First-principles data

Y6WO12 (R-3) (+2% uniaxial strain along [0001]) was studied in HSE, where its atomic volume equals 13.6 Å^3/atom. When unstrained Y6WO12 (R-3) is measured, the volume is 13.48 Å³/atom (diffraction).
Within HSE12s, the zirconium vanadium tungsten nitride ZrV2WN2 (P4mm) is found to have a calculated energy band gap of 0.00 eV.
Pd2CuSn (Pmmm) was studied in LDA, where its electronic DOS in a window of about ±0.4 eV centered on the Fermi energy equals 0.469 states/eV per atom.
Within GGA-PBEsol, ordered CaMg0.5Cd1.5Ag2 (P-4m2) is found to have an electronic DOS in a window of about ±0.2 eV centered on the Fermi energy of 0.426 states/eV per atom.
ordered La4SbTe2Se0.5S0.5 (C2/m) was studied in BEEF-vdW, where its atomic volume equals 33.1 Å^3/atom.
Within r²SCAN, ordered CaNbSn0.5Ge0.5 (Cmcm) (uniaxial strain ε = -1% along [010]) is found to have a d_max from Sn to its first coordination shell of 3.318 Å and a mean transverse normal strain of 0.206 %.
Within LDA+SOC, W3NbS5Te3 (P3m1) is found to have an electronic DOS in a window of about ±0.4 eV centered on the Fermi energy of 0.301 states/eV per atom.
Within r²SCAN, ZrCuAl intermetallic (Imma) is found to have a d_max from Cu to its first coordination shell of 2.574 Å.
Within LDA, Au (Fm-3m) (+1.5% biaxial strain in the (111) plane) is found to have an atomic volume of 16.7 Å^3/atom. Experiment gives unstrained Au (Fm-3m) a volume of 16.96 Å³/atom (diffraction).
Within LDA, C4H4O2 (P-1) (at 1 GPa) (remark: doubtful) is found to have a directionally averaged hole effective mass (harmonic mean) of 2.832 m₀.
Zn3Al3Si2TaO14 (P321) was studied in PBE0, where its calculated smallest direct gap equals 6.080 eV.
C15 Ni2Sc (at 10 GPa) was studied in LDA, where its calculated energy band gap equals 0.00 eV.
Within rVV10, TaMnSe5 (P21/m) (remark: not the ground state) is found to have an electronic DOS in a window of about ±0.4 eV centered on the Fermi energy of 0.406 states/eV per atom, a degree of spin polarisation around E_F of 21.84 % and a highest spin moment of any atom of 3.428 Bohr magnetons.
ordered Zr0.2Ti0.8N (I4/mmm) was studied in r²SCAN, where its elastic constant C33 equals 554.8 GPa, its elastic constant C44 equals 161.4 GPa, its polycrystalline Poisson's ratio ν (Hill average) equals 0.230, its longitudinal sound speed in the polycrystalline material equals 9.514 km/s, its isotropic aggregate V_S equals 5.634 km/s and its Debye temperature Θ_D from the average sound velocity equals 859.6 K.
Within GGA-PBEsol, V2Ta2Mo3 intermetallic (C2/m) is found to have a formation energy from the elements of -0.11 eV atom⁻¹.
Within EAM (force field), Ta3Ni2 intermetallic (I4/mmm) is found to have a polycrystalline shear modulus in the Voigt-Reuss-Hill approximation of 32.07 GPa, a Young's modulus (Voigt–Reuss–Hill average) of 89.30 GPa, an elastic constant C11 of 140.2 GPa, an elastic constant C12 of 132.5 GPa, an elastic constant C13 of 127.5 GPa and an elastic constant C33 of 208.1 GPa.
C6H18Cr2N12 (R-3) (uniaxial strain ε = -0.8% along [1-100]) was studied in r2SCAN+rVV10, where its highest spin moment of any atom equals 2.696 Bohr magnetons, its strain-induced change in total energy equals 0.043 meV atom⁻¹ and its uniaxial stress (+ tensile, − compressive) equals -0.146 GPa.
Within PET-MAD-S 1.6 (machine-learned potential), vacancy-ordered double perovskite Rb2SeBr6 (Fm-3m) is found to have a formation energy from the elements of -1.18 eV atom⁻¹.
Within SCAN, VPdAu (Pmmm) is found to have a calculated energy band gap of 0.00 eV.
ordered In0.75Ga0.25Se0.75S0.25 (R3m) (+2.4% [11-20]/[0001] shear strain) was studied in vdW-DF2, where its electron effective mass equals 0.08 m₀.
Ca6NAsBi2 (Fm-3m) was studied in r²SCAN, where its calculated smallest direct gap equals 0.896 eV.
Cd2Hg2SeTe3 (P3m1) was studied in AK13, where its electron effective mass equals 0.08 m₀.
Within GGA-PBEsol, lanthanum orthotantalate (P-4m2) is found to have a directionally averaged hole effective mass (harmonic mean) of 6.293 m₀.
Within r²SCAN, TiCoCu4 intermetallic (F-43m) (remark: doubtful) is found to have a formation energy from the elements of 0.02 eV atom⁻¹.